Simulation summary

LiMg2CoO4 (space group #65)
functional: r2SCAN+rVV10
energy of formation: -2.40 eV/atom

Na2TlBO3 (space group #59)
functional: DD-RSH-CAM with spin-orbit coupling
calculated excess of the least direct gap over the band gap by DD-RSH-CAM: 0.00 eV

Na7Sn2H (space group #63)
functional: r²SCAN
density: 2.65 g/cm³
cohesive energy: 1.83 eV/atom
states at Fermi level: 0.241 per eV per atom

KCeNiAcO6 (space group F-43m)
functional: r2SCAN+rVV10
net moment: 0.00 μB/atom

Ca2Nb2O7 (space group Cc)
functional: r²SCAN
net moment: 0.00 μB/atom

DyOCl (dysprosium oxychloride) (space group #129)
functional: r2SCAN+rVV10
volume: 16.4 Å³/atom

Sb2O3 (space group Ama2)
functional: r²SCAN
volume: 19.7 Å³/atom
experiment: Sb2O3 (Fd-3m): volume = 17.34 Å³/atom (diffraction)

CuMgAuO4 (space group #74)
functional: r²SCAN
calculated least direct gap: 0.57 eV

MgSc2O4 (space group #227)
functional: HSE06, on the structure from r2SCAN, of the electrons alone, at long wavelengths
refractive index in HSE06: 1.861
birefringence in HSE06: 0.000

BiSF (space group P212121)
functional: r2SCAN+rVV10
net moment: 0.00 μB/atom

Ba2ZnO2Br2 (space group #12), gap: HSE06, wavelength: 589, thickness: 500
functional: r2SCAN+rVV10 with independent particles and HSE06's gap, at long wavelengths
long-wave refractive index by independent particles: 1.88
long-wave birefringence by independent particles: 0.026

GeBrCl4 (space group #147), gap: HSE06, wavelength: 589, thickness: 500
functional: r²SCAN
calculated Kane energy of the transition across the least direct gap: 0.00 eV

NaPaXe2Cl6 (space group #225)
functional: r2SCAN+rVV10
energy of formation: -1.75 eV/atom

YPd2Bi (space group #225)
functional: r²SCAN
density: 10.36 g/cm³
energy above competing phases: 107 meV/atom
cohesive energy: 4.41 eV/atom
states at Fermi level: 0.27 per eV per atom

ScP3O8F2 (space group #1)
functional: r²SCAN
energy of formation: -2.77 eV/atom

MgH3SCl3 (space group #6)
functional: HSE
calculated band gap: 5.27 eV